{"formula": "vacancy-ordered double perovskite Rb2SnCl6", "sg": "Fm-3m", "xc": "r2SCAN+SOC", "cell volume per atom [Å³ per atom]": 29, "experimental value": "volume 28.94 Å³/atom (diffraction)"}
{"formula": "Eu6STe5", "sg": "C2/m", "xc": "GGA-PBEsol", "average nearest-neighbor distance at the 6-coordinate Eu site [angstrom]": 3.142}
{"formula": "Ag2SnH6", "sg": "Fm-3m", "xc": "r2SCAN+SOC", "ΔEf [eV per atom]": 0.8}
{"formula": "L12 TiPd3", "xc": "optPBE-vdW", "near-Fermi-level density of states (DOS, window half-width ≈ 0.2 eV) [states/eV per atom]": 0.674, "average Fermi velocity [10⁵ m/s]": 1.953}
{"formula": "GePb4C", "sg": "Cm", "xc": "GGA-PBEsol", "ΔEf [eV per atom]": 0.6}
{"formula": "Cu2CdSiS2Te2", "sg": "C2", "xc": "MS2", "remark": "doubtful: it includes the strain energy of another functional's geometry", "ΔEf [eV per atom]": -0.3}
{"formula": "Na2Li2CaP2", "sg": "R-3m", "case": "uniaxially strained by -1.6% along [1-100]", "xc": "DFT-LDA", "calculated band gap Eg [eV]": 1.1}
{"formula": "Sn5GeSi4C2", "sg": "Cm", "case": "biaxially strained by +1% in the (001) plane", "xc": "rMS-RPBEl", "calculated band gap Eg [eV]": 0.0}
{"formula": "Y2SH4", "sg": "R-3m", "xc": "HSEsol", "lowest optical-branch frequency at the BZ center (negative for an imaginary mode) [cm⁻¹]": 118.8}
{"formula": "Zn2STe", "sg": "P3m1", "case": "+1.5% uniaxial strain along [0001]", "xc": "N12", "cell volume per atom [Å³ per atom]": 24}
{"formula": "SrAgSi", "sg": "P63/mmc", "xc": "HSE06 hybrid DFT", "cell volume per atom [Å³ per atom]": 25}
{"formula": "Ti5AgAl4", "sg": "P4/mmm", "xc": "r2SCAN+rVV10", "remark": "doubtful: it includes the strain energy of another functional's geometry", "ΔEf [eV per atom]": -0.4}